DFT results

Formula	Space group	System	Method	Remark	Result	expt.
trigonal CrSi4NbN6	P-3m1, No. 164	-	HSEsol	-	total magnetic moment per atom 0.4 μB/atom	-
bcc W	-	-	GFN1-xTB (tight binding)	-	modulus of rigidity (Hill average) 140.7 GPa; Young's modulus E in the Hill approximation 362.1 GPa; c11 424.3 GPa; c12 212.3 GPa; c44 170.1 GPa; Poisson's ratio (Voigt–Reuss–Hill average) 0.287	shear modulus 150 GPa, Young's modulus 407 GPa (bcc, 293 K), C11 523 GPa (bcc, single crystal, 298 K), C12 199 GPa (single crystal, 298 K), C44 157 GPa (bcc, single crystal), Poisson's ratio 0.284 (bcc, 293 K)
MgZnSc4O8	F-43m	+2.4% uniaxial strain along [001], other dimensions held	GGA-PBEsol	-	theoretical Eg 3.5 eV	-
Pb2TiZrO6	P4/mmm	-	mBJ	-	theoretical minimum direct band gap 2.317 eV	-
orthorhombic Ga2InSc2Lu2N7	Imm2, No. 44	-	r²SCAN	doubtful	average electron effective mass 0.38 m0	-
cubic MnPdSb	F-43m, No. 216	on the lattice of NiMnSb	GGA-PBE	-	D(E) averaged from about 0.2 eV below to about 0.2 eV above EF 0.209 states/eV per atom; average band velocity magnitude at EF 9.518 10⁵ m/s; spin polarisation in the vicinity of the Fermi level 96.56 %; maximum atom-resolved spin moment 3.731 μB	unstrained MnPdSb (half-Heusler, F-43m): ordered moment 3.95 μB (for Mn, spin moment only, XMCD sum rules)
monoclinic GeAs2S2Te2	Cm, No. 8	-	r²SCAN	-	mean first-shell distance ⟨R⟩ for the As site 2.785 Å	-
hexagonal W3Nb2C2N3	P-6m2, No. 187	-	GGA-PBEsol	doubtful: it includes the strain energy of another functional's geometry	E_form -0.7 eV atom⁻¹	-
Sn4S5Se3	Cm	-	PBE+D3(BJ)	-	⟨d⟩ from the Sn site to its 6 NNs 2.639 Å	-
monoclinic AlInSe3	Cm, No. 8	-	HSE06@PBE	-	theoretical Eg 1.3 eV	-
fcc Pt	-	-	GGA-PBEsol	-	cell volume per atom 15 Å³ per atom	volume 15.09 Å³/atom (diffraction)
triclinic ordered InSe0.25S0.75	P1, No. 1	-	PBE+D3(BJ)	-	mh* (harmonic average over directions) 0.302 m0; modulus of rigidity (Hill average) 19.71 GPa; Young's modulus E in the Hill approximation 49.89 GPa; Poisson's ratio (Voigt–Reuss–Hill average) 0.266; polycrystalline P-wave velocity 3.348 km s⁻¹	-
trigonal InBSb2	P3m1, No. 156	at 1.5 GPa	GGA-PBEsol	-	volumetric change -2.554 %	-
hexagonal MoN	P63/mmc, No. 194	-	r2SCAN+D3(BJ)	-	D(E) averaged from about 0.2 eV below to about 0.2 eV above EF 0.355 states/eV per atom	-
tetragonal WCrO5	P4/n, No. 85	-	PBE+U	-	total magnetic moment per atom 0.3 μB/atom	-
PbSi5C6	P31m	-	GGA-PBEsol	-	cell volume per atom 12 Å³ per atom	-